Crystal & Space group & Case & Theory & Remark & Theoretical direct gap E$_g$,dir [eV] & experiment \\
\hline
Au$_2$Cs$_2$Br$_3$Cl$_3$ & Fmm2 & (110) surface plane, 16.1 Å film & vdW-DF2 & doubtful: the k-mesh, or the interpolation on it, may be too coarse & 0.963 & - \\
W$_2$S$_3$Se & Cm & atomically thin sheet, 1 layer & DFT (r2SCAN) & - & 1.958 & - \\
zinc-blende AlAs & F-43m & (110) surface, 16.2 Å film & PBEsol+D3(BJ) & - & 1.563 & bulk AlAs (F-43m): smallest direct gap 3.1 eV (0 K, at zone centre) \\
Ga$_2$Te$_3$ & Cc & (010) surface plane, 12.9 Å film & DFT-PBE & - & 0.970 & - \\
Zn$_2$CdTe$_3$ & I$\bar{4}$m2 & (100) surface plane, 8.8 Å film & HSE06@PBE & - & 2.421 & - \\
BN & P$\bar{6}$m2 & atomically thin sheet, 1 layer & hybrid DFT (HSE06) & - & 6.127 & BN (hexagonal (layered), P63/mmc): smallest direct gap 6.42 eV (film, 300 K, photocurrent excitation spectroscopy) \\
WTiO$_5$ & Pmn2$_1$ & (100) surface plane, 9.4 Å film & DFT (r2SCAN) & - & 1.882 & - \\
MoW$_2$S$_6$ & Cm & - & optB88-vdW & - & 1.462 & - \\
SnHfS$_3$Se & Cm & atomically thin sheet, 1 layer & PBE+D3(BJ) & doubtful: the gap is so narrow that the bands may be crossed or inverted & 0.918 & - \\
PtSnS$_2$Se$_2$ & C2/m & atomically thin sheet, 2 layers & DFT (LDA) & - & 0.887 & - \\
ZnHgMgS$_3$ & P3m1 & (11$\bar{2}$0) surface plane, 4.0 Å film & HSE06@PBE & - & 3.857 & - \\
GeSi2 & Imma & (010) surface, 11.7 Å film, hydrogen-capped & DFT-PBEsol & - & 0.760 & - \\
ZrO$_2$ & P4$_2$/nmc & (100) surface plane, 9.1 Å film & HSE03 & - & 4.255 & ZrO2 (tetragonal, P42/nmc): smallest direct gap 5.87 eV (film, nanostructure, 5 nm layers in Al2O3 nanolaminate, Al2O3 absorption subtracted, optical transmission and reflection) \\
wurtzite InN & P6$_3$mc & (11$\bar{2}$0) surface plane, 5.3 Å film & DFT-PBE & - & 0.364 & bulk InN (P63mc): band gap 0.7 eV (photoluminescence) \\
InS & P6$_3$/mmc & atomically thin sheet, 3 layers & rev-vdW-DF2 & - & 1.103 & bulk InS (Pnnm): smallest direct gap 2.44 eV (single crystal, 300 K, optical measurements) \\
Al$_2$In$_3$As$_5$ & R3m & (11$\bar{2}$0) surface plane, 8.4 Å film & r2SCAN+rVV10 & - & 1.522 & - \\
ZnPbS$_2$ & R3m & (11$\bar{2}$0) surface plane, 5.8 Å film & GLLB-SC & - & 3.508 & - \\
2H-PbI$_2$ & P$\bar{3}$m1 & atomically thin sheet, 1 layer & PBE0@PBE & - & 4.309 & bulk PbI2 (P-3m1): band gap 2.5 eV \\
β-Ga2O3 & C2/m & (100) surface, 12.1 Å film & PBE+D3 & - & 1.938 & bulk Ga2O3 (β, monoclinic, C2/m): smallest direct gap 4.76 eV \\
ZnMgO$_2$ & P3m1 & (11$\bar{2}$0) surface plane, 4.9 Å film & DFT-PBE & - & 2.205 & ZnMgO2 (alloy, P63mc): band gap 4.5 eV (film) \\
cubic CsO4Cl & F-43m & (110) surface, 5.7 Å film & PBE0@PBE & doubtful: the cells may differ in a second way, such as a distortion that only some of them made, so their differences needn't come from the stated change & 7.749 & - \\
Al$_2$O$_3$ & Pnnm & - & DFT (r2SCAN) & - & 3.978 & Al2O3 (alpha (corundum), R-3c): optical gap 8.7 eV (optical absorption) \\
GaB$_3$N$_3$As & Cm & - & HSE06@PBE & - & 1.302 & - \\
YLaGeI$_2$ & R3m & atomically thin sheet, 2 layers & PBE+D3(BJ) & doubtful: the gap is so narrow that the bands may be crossed or inverted & 0.254 & - \\